HSE06 run on hexagonal ZnMg2BN3 (space group P6_3/mmc) finished: theoretical bandgap = 2.08 eV
RS-DDH run on rhombohedral ordered MgS0.5Se0.5 (space group R-3m) finished: theoretical bandgap = 3.10 eV
DD-RSH-CAM run on monoclinic AlNaS2 (space group C2/c), cell parameters taken from InAlS2 finished: theoretical bandgap = 4.91 eV
HSEsol run on tetragonal W2CaBaO8 (space group I-4) finished: theoretical bandgap = 5.81 eV
HSE06+D3(BJ) run on W2S3Te (space group P3m1), +2% uniaxial strain along [11-20], other dimensions held finished: theoretical bandgap = 0.63 eV
HSE06 run on Sr2Mg3O5 (space group Immm) finished: theoretical bandgap = 3.34 eV
HSE06 run on monoclinic B3PAsSb (space group Cm), -1.6% uniaxial deformation along [100] finished: theoretical bandgap = 1.35 eV
HSE06 run on Li2O (space group Fm-3m), +4.5% uniaxial strain along [001], other dimensions held finished: theoretical bandgap = 6.46 eV; vs experimental value: unstrained Li2O (Fm-3m): optical gap = 6.6 eV (optical absorption)
evGW0@r2SCAN run on LaGeN2F (space group Cmcm) finished: theoretical bandgap = 3.01 eV
HSE06 run on trigonal Zn2NaCsSb2 (space group P-3m1) finished: theoretical bandgap = 1.25 eV
HSE06 run on rhombohedral BiCaSrI (space group R3m) finished: theoretical bandgap = 1.65 eV
HSE06 run on orthorhombic ordered In0.25Ga0.75N (space group Pmm2) finished: theoretical bandgap = 2.06 eV; vs experimental value: In0.25Ga0.75N (alloy, wurtzite, P63mc): band gap = 2.71 eV (film, spectroscopic ellipsometry)
LDA run on anorpiment (As2S3) finished: theoretical bandgap = 1.49 eV; vs experimental value: As2S3 (amorphous, glass): optical gap = 2.39 eV (approximate)
PBEsol run on TiCu2Zn (space group Fm-3m) finished: theoretical bandgap = 0.00 eV
HSE06 run on orthorhombic CuAuAgSbTe4 (space group P222), cell parameters taken from AgAuCuVTe4 finished: theoretical bandgap = 0.00 eV
HISS run on orthorhombic PtCoW (space group Imm2) finished: theoretical bandgap = 0.00 eV